PET-OMat-S (machine-learned potential) gives Mg4N2Se [Cmcm] a min. optical phonon freq. at Γ (imag. as negative) of 99.82 1/cm, an orientation-averaged phonon thermal conductivity at room temperature of 3.282 W m-1 K-1 and an average κL at room temperature (isotopically pure) of 3.328 W m-1 K-1.

HSE06+D3 gives RbTaSI4 [C2] (in the RbTaSBr4 lattice) (remark: doubtful: it relaxed to a cell whose proportions differ from the given one's by over 8%) a min. optical phonon freq. at Γ (imag. as negative) of 38.84 1/cm.

DFT-PBEsol predicts that Zn2SiO4 phase III (shear strain of +3% between the [001] and [010] directions) has a min. optical phonon freq. at Γ (imag. as negative) of 65.76 1/cm.

SevenNet-l3i5 (machine-learned potential) gives InLuZn [P-62m] a min. optical phonon freq. at Γ (imag. as negative) of 57.47 1/cm.

r2SCAN+D3(BJ) predicts that KAgF2 [P6_3/mmc] ((11-20) biaxial strain, ε = -3%) has a min. optical phonon freq. at Γ (imag. as negative) of 35.31 1/cm, a mean high-frequency relative permittivity of 2.595 and a directionally averaged long-wavelength refractive index of 1.611.

DFT-r2SCAN predicts that Hf6PtAl2 [P-62m] (-1% biaxial strain in the (11-20) plane) has a min. optical phonon freq. at Γ (imag. as negative) of 84.22 1/cm.

DFT-HSE06 gives Fe2CrCSn [P4/mmm] (uniaxial [001] strain of -1.5%) (remark: doubtful) a min. optical phonon freq. at Γ (imag. as negative) of 133.5 1/cm.

DFT (LDA) predicts that NiCuIn4 [P4/mmm] has a min. optical phonon freq. at Γ (imag. as negative) of 77.03 1/cm.

DFT-HSE06 predicts that Cs2NaCaF6 [Fm-3m] (at 6 GPa) has a min. optical phonon freq. at Γ (imag. as negative) of 36.21 1/cm.

DFT-PBEsol predicts that GaAl2N3 [Imm2] has a min. optical phonon freq. at Γ (imag. as negative) of 210.7 1/cm, a mean high-frequency relative permittivity of 5.011 and a directionally averaged long-wavelength refractive index of 2.239. In experiments on GaAl2N3 (alloy, P63mc), the refractive index is 2.211 (film, along c, prism coupling at 632.8 nm).

DFT-r2SCAN predicts that CrSn2 [I4/mmm] has a min. optical phonon freq. at Γ (imag. as negative) of 136.3 1/cm.

DFT-HSE06 gives LaZrNi2Ge2 [P-3m1] a min. optical phonon freq. at Γ (imag. as negative) of 47.60 1/cm.

PET-MAD-S 1.6 (machine-learned potential) gives BaSnS2 [Pm] a min. optical phonon freq. at Γ (imag. as negative) of 62.82 1/cm, an orientation-averaged phonon thermal conductivity at room temperature of 2.101 W m-1 K-1 and an average κL at room temperature (isotopically pure) of 2.126 W m-1 K-1.

r2SCAN+rVV10 predicts that SnFBr [C2/m] (at 4 GPa) has a min. optical phonon freq. at Γ (imag. as negative) of -50.66 1/cm.

DFT (LDA) predicts that ScNaTe2 [P-3m1] has a min. optical phonon freq. at Γ (imag. as negative) of 96.34 1/cm.

SevenNet-0 (machine-learned potential) gives MgRuCoSi [F-43m] a min. optical phonon freq. at Γ (imag. as negative) of 119.6 1/cm.